the study of a defect (r²SCAN+rVV10, against HSE06's band edges) gives interstitial Cl in AgMg2AlTe4 (I-42m) a mid-gap defect formation energy in the most favourable chemical-potential limit of 1.60 eV and an interstitial formation energy at mid-gap (elemental reference) of -0.76 eV.
r2SCAN meta-GGA gives a (211) slab of Fe$_{13}$Ge$_3$ (Pm$\bar{3}$m) an E$_{surf}$ of 2.08 J m⁻².
RPA, on RPBE's structures predicts that a (0001) slab of Nb$_2$SnB (P6$_3$/mmc) (sites: 1) has a F adsorption energy (RPA) of -2.26 eV.
r2SCAN meta-GGA gives the (221) surface of Ta2CrRe (Fm-3m) a work function φ of 4.07 eV.
r2SCAN meta-GGA gives CaMnFeGe$_2$ (I$\bar{4}$m2) a shear modulus μ of 46 GPa and a Young's modulus of 116 GPa.
r²SCAN+U+rVV10 predicts that the (201) surface of Ni3O4 (Cmmm) has a semi-local DFT electron affinity (EA) of 5.30 eV and an ionisation energy I at the semilocal level of 6.45 eV.
r²SCAN, of the electrons alone, at long wavelengths gives BN (Fmm2) an optical birefringence of 0.502 and a real part of the refractive index of 1.952. Measurements on BN (cubic (zincblende), F-43m) find a refractive index of 2.117 (at 589 nm, 300 K). Measurements on BN (hexagonal layered (hBN), P63/mmc) find a size of the birefringence of 0.9 (single crystal, at 250 nm, optically negative, imaging spectroscopic ellipsometry).
r²SCAN+rVV10 predicts that SrCa(CO$_3$)$_2$ (Pmc2$_1$) has a formation enthalpy of -2.49 eV atom⁻¹.